Computed values

crystal, symmetry, case, theory, remark, volume [Å³ per atom], experiment
La2CoNiCu2Si4, P4mm, -, LDA, -, 15.7, -
C₁₀H₈BCl₂N₂, "P1̄, #2", -, LDA, -, 10.1, "volume = 11.18 Å³/atom (100 K, diffraction)"
Mg4 S3 Sn2 Te3, "P3m1, #156", -, r²SCAN, -, 24.0, -
Ge6 Si5 Sn1, "P3m1, #156", -, GFN1-xTB (tight binding), -, 23.7, -
Ni9Al2Si, P4/mmm, at 1.5 GPa, TM, -, 10.6, -
Al3 Ca3 O14 Sb1 Sn2, "P321, #150", -, r²SCAN, -, 12.9, -
Al2 O6 Pb1 Zr1, "R32, #155", -, r2SCAN+rVV10, -, 10.4, -
As2 K1 Na5, "Immm, #71", -, LDA, -, 28.7, -
Cd2 La5 Sn1, "I4/mcm, #140", -, PBEsol, -, 30.3, -
O6 Si2 Ti1, "C2, #5", +2.4% uniaxial strain along [010], MACE-MPA-0 (machine-learned potential), -, 15.5, -
Cd2HgO3, Imm2, -, MACE-MPA-0 (machine-learned potential), -, 17.7, -
UIr2, Fd-3m, -, optPBE-vdW, doubtful, 18.0, volume = 17.64 Å³/atom (diffraction)
Al1 Fe1 Re1, "I4mm, #107", -, PBEsol, -, 12.5, -
B3 Co2, "P6₃/mmc, #194", -, LDA, -, 7.7, -
PdSn, Pnma, -, PBEsol, -, 19.0, volume = 18.74 Å³/atom (diffraction)
CrNiCo4Al2, R-3m, -, PBEsol, -, 11.1, -
Ag4 Al1 Sc5, "P4/mmm, #123", -, PBEsol, -, 19.3, -
L21 UNi₂In, -, +3.6% biaxial strain in the (001) plane, HSE06, "doubtful: the cells may be in different spin or electronic states, so their differences needn't come from the stated change", 17.5, -
Lu2 Pd6 Sc3 Y1, "Immm, #71", -1% uniaxial strain along [001], PET-OMat-S (machine-learned potential), -, 19.5, -
Ag1 Al3 Cu3, "R3m, #160", -, r²SCAN, -, 14.1, -
Cd4 S1 Se2 Te1, "Amm2, #38", at 4 GPa, vdW-DF-cx, -, 26.9, -
TaFePt2, I4/mmm, spins parallel, PBEsol, -, 14.5, -
NbVO5, P4/nmm, -1% uniaxial strain along [001], PET-OMAD-S (machine-learned potential), -, 13.3, -
Au2 In1 Sb1, "P1̄, #2", -, PET-OMat-S (machine-learned potential), -, 22.8, -